Simulation summary

EuNi₂Ga₃ (Cmcm), (100) surface
functional: RPBE
RPBE energy of CH₄ fragments coadsorbed on neighboring sites: 0.68 eV

Ba₃Ta₅N₁₀ (C2/m)
functional: DFT (PBE)
E_form: -1.0 eV atom⁻¹

Ru: the Ru(0001) surface with 1 F and 2 Ru added, structure 1f4048
functional: PBEsol
energy relative to the starting structure: -0.54 eV

LiPdIn₂ (Fm-3m)
functional: r2SCAN+rVV10
total magnetic moment per atom: 0.0 μB/atom

RbAcTiO₄ (P2₁/c)
functional: DFT (r2SCAN)
mean atomic volume: 17 Å³ per atom

PbThI₆ (P2₁/m), lead-site thallium
functional: the study of a defect (r2SCAN+rVV10, against HSE06's band edges, with one trapped carrier's self-interaction removed)
formation energy of the defect with the Fermi level at mid-gap, under growth conditions that favour it: 0.53 eV
energy of the luminescence band maximum: 1.52 eV
classical capture barrier: 0.69 eV

EuIr2Sb2 (P4/nmm)
functional: DFT (r2SCAN)
maximum atomic magnetic moment μ_max: 6.81 μB
saturation magnetic polarisation Js: 0.00 T
unsigned degree of spin polarisation at EF: 0.0 %
energy gain of the FM state over the most stable alternative spin configuration: -6 meV per magnetic atom

TlSe (Fm-3m)
functional: DFT (PBE)
total magnetic moment per atom: 0.0 μB/atom

Bi2AcO4I (P4/mmm)
functional: DFT (r2SCAN)
ion-clamped dielectric constant (r²SCAN): 6.07

KPaF₆ (Cmme)
functional: DFT (r2SCAN)
E_form: -3.9 eV atom⁻¹

NpOS (P4/nmm)
functional: DFT (r2SCAN)
contribution of {001} to the surface area of the equilibrium crystal shape (ECS): 34 %

RbNbO₃ (P4mm)
functional: r2SCAN+rVV10
mean atomic volume: 14 Å³ per atom
lab value: RbNbO3 (P-1): volume = 17.27 Å³/atom (diffraction)